First-principles data

When CrB4 (Pnnm) is measured, the bulk modulus is 232 GPa. At the GGA-PBEsol level, CrB4 (Pnnm) shows a bulk modulus of 285 GPa.
At the r²SCAN level, a neutral zirconium-site vacancy (VZr) in Zr2AlN (No. 166) (52-atom simulation cell) shows a density of states within about 0.4 eV of the Fermi energy of 0.368 states/eV per atom.
According to HISS, ZrS2Br2 (No. 2) has a calculated direct band gap of 2.736 eV and a directionally averaged hole effective mass (harmonic mean) of 1.589 mₑ.
At the vdW-DF3-opt2 level, a neutral Si vacancy (next to 1 C) in SnSi3C (C2/m) (30-atom cell) shows a density of states within about 0.4 eV of the Fermi energy of 0.292 states/eV per atom.
At the rMS-RPBEl level, a (100)-oriented AlHfNbO6 surface (No. 102) (film thickness 7.0 Å) shows a calculated direct band gap of 2.769 eV.
At the GGA-PBEsol level, LaPdAgSn2 (P4/nmm) (remark: without LO-TO splitting) shows a highest optical phonon frequency at Γ of 212 cm⁻¹.
According to r²SCAN+SOC, substitutional antimony on the iridium site (SbIr) in RhIr2Te6 (No. 12) (1 of 12 replaced) (remark: doubtful: it includes the strain energy of another functional's geometry) has a substitutional energy of 1.87 eV.
At the r²SCAN level, a (100)-oriented MgLaCuGa2 surface (No. 119) (film thickness 8.5 Å) shows a density of states within about 0.2 eV of the Fermi energy of 0.458 states/eV per atom.